Calculated properties

With HSE06 hybrid DFT, we obtain for the (001) face of lanthanum chromium oxide La2CrO6 (C2/c) (t_film = 16.0 Å) a computed direct gap Eg,dir of 3.347 eV. Measurements on bulk La2CrO6 (C2/c) find a band gap of 2.39 eV (powder, diffuse reflectance absorption edge). With HSE06 hybrid DFT, we obtain for the (0001) face of Mg3BN3 (P63/m) (t_film = 11.2 Å) a computed direct gap Eg,dir of 3.264 eV.